Computed values

Q: What does r2SCAN+rVV10 give for PdO2 [Pnnm]?
A: The bulk modulus is 216 GPa.

Q: What does r2SCAN+U give for K18 Ni10 O40 Sn11 [P1]?
A: The energy of formation is -1.68 eV/atom.

Task: estimate the r2SCAN result for C1 Mg2 Nb2 [P-3m1].
Answer: energy above competing phases 60 meV/atom and states at Fermi level 0.36 per eV per atom

Q: What does r2SCAN+rVV10 give for AlSiCN [P3m1]?
A: The volume is 10.4 Å³/atom.

Q: What does r2SCAN give for In1 V1 W8 [I4/mmm]?
A: The volume is 16.6 Å³/atom.

Task: estimate the r2SCAN+rVV10 result for marcasite-type cobalt diselenide.
Answer: shear modulus 55 GPa and Young's modulus 140 GPa

Q: What does r2SCAN give for Mg26 Si1 Te27 [R3m]?
A: The energy of formation is -0.99 eV/atom.

Q: What does PBEsol give for LaNiRu [Imma]?
A: The volume is 17.0 Å³/atom.

Q: What does the study of a defect in DD-RSH-CAM (with r2SCAN's lattice and size correction) give for an interstitial hydrogen atom (H<sub>i</sub>) in La3 O6 Sc1 [R-3]?
A: The defect's donor level by DD-RSH-CAM, below the conduction-band bottom is 2.41 eV, the defect's acceptor level by DD-RSH-CAM, above the valence-band top is 4.50 eV, the defect's deepest level by DD-RSH-CAM, from the nearer band edge is 2.41 eV and the formation energy of interstitial H⁺ at the valence-band top, from H2 gas, by DD-RSH-CAM is -3.06 eV.

Task: estimate the r2SCAN result for the Hf1 Os1 Sn1 Ta1 (001) surface [P4/nmm].
Answer: surface energy 0.28 J/m2

Task: estimate the r2SCAN result for the Cu5 La6 Sb8 (201) surface [P222<sub>1</sub>].
Answer: surface energy 0.91 J/m2

Q: What does r2SCAN+rVV10 give for Na1 Sb1 Te2 [C2/c]?
A: The bulk modulus is 20 GPa.

Task: estimate the r2SCAN result for the Al1 Li1 Rh2 (100) surface [Fm-3m].
Answer: surface energy 2.05 J/m2

Task: estimate the HSE06 result for Cu2ReBr6 [Pnn2].
Answer: computed band gap 2.13 eV

Task: estimate the r2SCAN result for interstitial O in Ti5As4 [P63/mcm].
Answer: binding energy of one added O atom 1.85 eV, volume that one added O atom takes up 16.7 Å³ and change of the cell's net moment with one O atom added 0.00 μB

Q: What does r2SCAN give for the Hf2 Ru4 Si1 Sn1 (113) surface [P4/mmm]?
A: The work function is 4.07 eV.

Q: What does HSE06 give for Ga1 In1 O13 Sn4 Zr1 [C2/m]?
A: The volume is 12.6 Å³/atom.

Q: What does r2SCAN+U give for Hf1 Mn1 O3 [R3c] (remark: without LO-TO splitting)?
A: The top optical phonon is 759 cm-1.

Q: What does r2SCAN give for Fe1 Ni1 Te1 [R3m]?
A: The volume is 16.9 Å³/atom.

Task: estimate the r2SCAN result for TiSi17N24 [Pm].
Answer: volume 10.6 Å³/atom

Q: What does r2SCAN+rVV10 give for the B4 Bi2 Zr3 (0001) surface [P-3m1]?
A: The work function is 4.09 eV.

Q: What does r2SCAN+rVV10 give for Bi1 O7 Sr4 [P2<sub>1</sub>] (remark: the magnetic order is undecided)?
A: The largest atomic moment is 0.79 μB, the magnetisation is 0.06 T and the lead of parallel spins over the best other order is 0.0 meV per magnetic atom.

Q: What does r2SCAN give for Ca7Mg10Al16Te40 [R3]?
A: The bulk modulus is 25 GPa.

Q: What does r2SCAN give for a neutral vacant oxygen site (Va<sub>O</sub>) in Nb1 O6 Rb1 Te1 [Imma] (μ_O at the O-rich limit)?
A: The defect formation energy is 2.32 eV.

Task: estimate the DD-RSH-CAM with spin-orbit coupling result for BZO [Imma].
Answer: computed band gap 5.80 eV
Experimentally, BaZrO3 (Pm-3m) has a band gap of 4.93 eV (powder, diffuse reflectance).

Q: What does r2SCAN give for Ca1 Hf4 O9 [P-1]?
A: The energy of formation is -3.77 eV/atom.

Q: What does r2SCAN+rVV10 give for In2 Mg3 Sn1 Te8 [P-4]?
A: The energy of formation is -0.59 eV/atom.

Q: What does r2SCAN give for Al2 Ni3 Si2 [R-3m]?
A: The energy of formation is -0.50 eV/atom.

Q: What does r2SCAN give for Au6 C8 V9 W3 [P31m]?
A: The density is 11.98 g/cm³, the energy above competing phases is 65 meV/atom, the cohesive energy is 6.03 eV/atom and the states at Fermi level is 0.53 per eV per atom.

Q: What does r2SCAN give for Cu2Ti4O9 [P-1] (no spin)?
A: The density is 4.11 g/cm³ and the cohesive energy is 6.18 eV/atom.

Task: estimate the r2SCAN result for the Al1 Ru3 (20-21) surface [P6<sub>3</sub>/mmc].
Answer: work function 4.82 eV

Q: What does PBEsol give for K2 O3 Re1 [Immm]?
A: The energy of formation is -1.58 eV/atom.